DFT results

In the lab, unstrained Ag3In (Pm-3m) shows a volume of 17.79 Å³/atom (diffraction).
Q: What does r²SCAN give for alpha′-Ag3In (Pm-3m) (-0.5% biaxial strain in the (001) plane) (remark: doubtful: the k-mesh, or the interpolation on it, may be too coarse)?
A: The volume is 18.4 Å³/atom.

Measurements on unstrained GeTe (Fm-3m) find a volume of 27.16 Å³/atom (diffraction).
Q: What does PBE give for alpha-germanium monotelluride (R3m, #160) (-1% [1-100] uniaxial strain)?
A: The volume is 29.2 Å³/atom.